Simulation summary

We ran r2SCAN on Mg8Al in I4/mmm, tetragonal and found that its calculated bandgap is 0.00 eV.
When TiAl7 in Fm-3m, cubic is calculated with HSEsol, the volume per atom is 15.8 Å3/atom.
When NaAlSe2 in I-42d, tetragonal (+0.8% uniaxial strain along [110]) is calculated with PET-OMat-S+D3(BJ) (machine-learned potential), the volume per atom is 25.2 Å3/atom. Experiment gives unstrained NaAlSe2 (C2/c) a volume of 24.88 Å³/atom (diffraction).
When Ba3Ti2O7 in Imm2 is calculated with PBEsol, the m_e* is 0.77 m0.
We ran MS2 on Fe6PtPd in Fm-3m, cubic and found that its magnetization M is 2.22 μB per atom.
We ran PET-OMat-S (machine-learned potential) on GeSi8C in R3m and found that its G_H is 56.89 GPa, its E_VRH is 140.9 GPa, its C11 is 158.4 GPa, its C12 is 52.81 GPa, its C13 is 45.87 GPa and its C33 is 207.6 GPa.
We ran PET-MAD-S 1.6 (machine-learned potential) on Ta2IrAl3 in P63/mmc, hexagonal (at 16 GPa) and found that its volume per atom is 14.1 Å3/atom.
When Nb3TeI7 in P3m1, trigonal (+1.6% uniaxial strain along [11-20]) is calculated with r2SCAN+D3(BJ), the calculated bandgap is 0.62 eV.
When MnAuSe4 in P2/m, monoclinic (spins 120° spiral) is calculated with PBEsol, the magnetization M is 0.00 μB per atom.
We ran MVS on La2SiBr2 in P-3m1, trigonal and found that its m_e* is 0.37 m0.
When SnSeO5 in C2/c, monoclinic (at 6 GPa) is calculated with BEEF-vdW, the hole effective mass (harmonic mean over directions) is 2.857 m0 and the median ħω of optical transitions is 8.788 eV.
When RuTi2O6 in P312, trigonal (+1.5% biaxial strain in the (0001) plane) is calculated with r2SCAN, the calculated bandgap is 0.00 eV.
We ran r2SCAN on Ba3Sc2Bi4 in C2/m (-0.75% biaxial strain in the (100) plane) and found that its volume per atom is 39.4 Å3/atom.
When BaAgSeF in P4/nmm, tetragonal is calculated with LDA, the E_form is -2.13 eV atom⁻¹.
We ran AM05 on Hf3Zr3FeBi2 in P-62m, hexagonal and found that its volume per atom is 21.0 Å3/atom.
When HfZrN2O in I4mm is calculated with r2SCAN, the G_H is 42.97 GPa, the E_VRH is 118.6 GPa, the C11 is 203.6 GPa, the C12 is 141.7 GPa and the C13 is 131.4 GPa.
We ran PET-OMAD-S (machine-learned potential) on Ga2Al2N3Sb in Cm, monoclinic and found that its lowest ω_opt(Γ) (< 0 if imaginary) is 91.46 cm⁻¹.
When MgPbSSe in P-6m2, hexagonal (+1.6% biaxial strain in the (0001) plane, other dimensions held) is calculated with SCAN, the calculated lowest direct bandgap is 1.270 eV.
When Hf2ZrN2 in R3m, rhombohedral is calculated with r2SCAN, the volume per atom is 14.0 Å3/atom.
When KMg4As3 in P4/mmm, tetragonal is calculated with PET-OMat-S (machine-learned potential), the volume per atom is 26.0 Å3/atom.
When GeMn2F6 in P-31m, trigonal is calculated with MACE-MPA-0 (machine-learned potential), the G_H is 24.90 GPa, the E_VRH is 67.40 GPa, the C11 is 123.0 GPa, the C12 is 72.70 GPa, the C13 is 61.77 GPa and the C33 is 79.50 GPa.
We ran r2SCAN on Bi2WO6 in Aea2, orthorhombic (-2% biaxial strain in the (100) plane) and found that its hole effective mass (harmonic mean over directions) is 4.582 m0, its strain energy is 4.907 meV per atom and its direction-averaged in-plane stress σ_ip (positive for tension) is -2.917 GPa.
We ran SCAN0 on C2H8ClN5O in P-1 (-1.5% uniaxial strain along [001]) and found that its calculated lowest direct bandgap is 6.899 eV.
We ran r2SCAN on Cs2LuScSe4 in R-3m, rhombohedral and found that its B_0 is 41 GPa.